DFT results

## Fe2Co2Au3 (I4mm, No. 107), on the lattice of Fe2Co2Ni3
PBE results
density of states within about 0.2 eV of the Fermi level: 0.891 states/eV per atom
spin polarisation near the Fermi level: -20.58 %
largest spin moment on one atom: 2.259 μB

## KCu3O2 (R-3m, No. 166)
r2SCAN+D4 results
remark: doubtful: it includes the strain energy of another functional's geometry
formation energy: -0.69 eV/atom

## breithauptite (NiSb) (P63/mmc), +2% biaxial strain in the (0001) plane
PBEsol+SOC results
density of states within about 0.2 eV of the Fermi level: 0.594 states/eV per atom
mean Fermi velocity: 5.395 10⁵ m/s

## rock-salt TiN
PBE results
remark: without LO-TO splitting
highest zone-center phonon: 506 cm-1

## GeSi2N4 (P21/m, No. 11), +1.6% uniaxial strain along [010], other dimensions held
GFN1-xTB (tight binding) results
energy relative to the unstrained cell: 3.122 meV/atom
uniaxial stress, positive in tension: 5.277 GPa

## MoCo2B4 (Immm, No. 71), -3% uniaxial strain along [001], other dimensions held
PBE results
theoretical band gap: 0.00 eV

## CaCr2Ge2O8 (P-3c1, No. 165)
PBE+U results
formation energy: -2.24 eV/atom

## LaAl3O6 (R3, No. 146)
GW (G0W0@PBE) results
theoretical band gap: 6.57 eV

## NaS2 (P-3m1)
PET-OMAD-S (machine-learned potential) results
remark: doubtful: it includes the strain energy of another functional's geometry
formation energy: 0.16 eV/atom
experiment: Na2S4 (I-42d): formation enthalpy -99 kcal/mol

## cubic perovskite SrTiO3, -1.2% biaxial strain in the (110) plane
PBE results
remark: without LO-TO splitting
highest zone-center phonon: 534 cm-1
experiment: unstrained SrTiO3 (cubic perovskite, Pm-3m): highest zone-centre phonon 546.1 cm⁻¹ (single crystal, 300 K, FTIR reflectivity)

## rock-salt RbF
PBE0 results
theoretical smallest direct gap: 8.261 eV
experiment: band gap 10.3 eV (rock salt, mostly low-temperature values)

## Li2AsPS6 (Cm), +1% biaxial strain in the (100) plane
HSE06@PBE results
theoretical band gap: 2.54 eV

## Pb7S5Te2 (C2/m, No. 12)
r2SCAN+rVV10 results
remark: doubtful
electron effective mass: 0.17 m_e

## ordered Hf1.5Ti1.5N2 (R32, No. 155), at 16 GPa
LDA results
theoretical band gap: 0.00 eV

## ScIn2AlO6 (R3, No. 146)
PBE results
remark: doubtful
hole mass (harmonic mean over directions): 1.635 m_e

## CuAl3 (P4/mmm, No. 123)
EAM (force field) results
volume: 15.5 Å³/atom